We ran DFT-PBEsol on Pb$_{5}$SnS$_{2}$Te$_{4}$ in Pm, No. 6 (biaxially strained by -2.4% in the (100) plane) and found that its atomic volume is 29.6 Å^3/atom.
When CdCN2 in R-3m (-0.8% biaxial strain in the (11-20) plane) is calculated with DFT-PBEsol, the atomic volume is 12.9 Å^3/atom. Experimentally, unstrained CdCN2 (R-3m) has a volume of 13.10 Å³/atom (diffraction).
When CdSe in P3$_{2}$21, No. 154 is calculated with PET-MAD-S 1.6+D3(BJ) (machine-learned potential), the atomic volume is 24.7 Å^3/atom. In the lab, CdSe (P63mc) shows a volume of 28.05 Å³/atom (diffraction).
We ran DFT (r2SCAN) on Zr$_{6}$PtBi$_{2}$ in P$\bar{6}$2m, No. 189 and found that its atomic volume is 22.8 Å^3/atom.
When TiMo$_{7}$ in P4/mmm, No. 123 is calculated with r2SCAN+D3(BJ)-ATM, the atomic volume is 15.5 Å^3/atom.
When SiP in R3m, No. 160 ([1$\bar{1}$00] axis strained uniaxially by +1%) is calculated with rev-vdW-DF2, the atomic volume is 20.6 Å^3/atom. As measured, unstrained SiP (Cmc21) has a volume of 20.64 Å³/atom (293 K, diffraction).
When V6Pd2CuAu in Amm2 (-3% uniaxial strain along [001]) is calculated with DFT (r2SCAN), the atomic volume is 13.8 Å^3/atom.
We ran DFT-PBEsol on Hg$_{2}$CuSbS$_{4}$ in I$\bar{4}$2m, No. 121 and found that its atomic volume is 24.0 Å^3/atom.
We ran r2SCAN+rVV10 on Zn$_{2}$PbO$_{4}$ in Fd$\bar{3}$m, No. 227 and found that its atomic volume is 12.0 Å^3/atom.
We ran PBEsol+D3 on MgGaAlSe$_{3}$Te in P1, No. 1 and found that its atomic volume is 26.0 Å^3/atom.
When AgAl$_{2}$AsSe$_{2}$ in I$\bar{4}$m2, No. 119 is calculated with hybrid DFT (HSE06), the atomic volume is 24.2 Å^3/atom.
We ran r2SCAN-L on Ge3Si in P-4m2 (+1.5% uniaxial strain along [001]) and found that its atomic volume is 22.2 Å^3/atom.
We ran GFN1-xTB (tight binding) on hexagonal close-packed Rh (at p = 4 GPa) and found that its atomic volume is 14.1 Å^3/atom. Experiment gives Rh (Fm-3m) at ambient pressure a volume of 13.75 Å³/atom (diffraction).
When ordered ZnSn$_{0.5}$Ge$_{0.5}$N$_{2}$ in I$\bar{4}$, No. 82 is calculated with hybrid DFT (HSE06), the atomic volume is 12.4 Å^3/atom.
We ran CHGNet 0.3.0 (machine-learned potential) on CrB-type ScSi in Cmcm, No. 63 ([010] axis strained uniaxially by -1%) and found that its atomic volume is 18.3 Å^3/atom.
We ran rSCAN on ZrCoPtZn in F$\bar{4}$3m, No. 216 and found that its atomic volume is 15.4 Å^3/atom.
We ran PET-OMAD-S (machine-learned potential) on VAgZn$_{2}$ in P4/mmm, No. 123 and found that its atomic volume is 14.1 Å^3/atom.
When AgCuIn2Se4 in I-4 (at 4 GPa) is calculated with DFT (r2SCAN), the atomic volume is 24.7 Å^3/atom.
We ran BEEF-vdW on Ba$_{2}$Au$_{3}$Pb in Pmm2, No. 25 and found that its atomic volume is 31.7 Å^3/atom.
When AgMg$_{2}$GaO$_{4}$ in I$\bar{4}$2m, No. 121 is calculated with DFT-PBEsol, the atomic volume is 12.6 Å^3/atom.
When SrCu$_{2}$ in Fd$\bar{3}$m, No. 227 is calculated with MS-PBEl, the atomic volume is 19.7 Å^3/atom.
We ran DFT (LDA) on In$_{3}$Al$_{4}$P$_{4}$Sb$_{3}$ in R3m, No. 160 and found that its atomic volume is 25.3 Å^3/atom.
When Y2W2O9 in P-1 is calculated with DFT-PBEsol, the atomic volume is 12.1 Å^3/atom.
When Sr$_{3}$SiO in Imma, No. 74 is calculated with PET-OMAD-S (machine-learned potential), the atomic volume is 24.8 Å^3/atom. As measured, Sr3SiO (Pnma) has a volume of 25.54 Å³/atom (diffraction).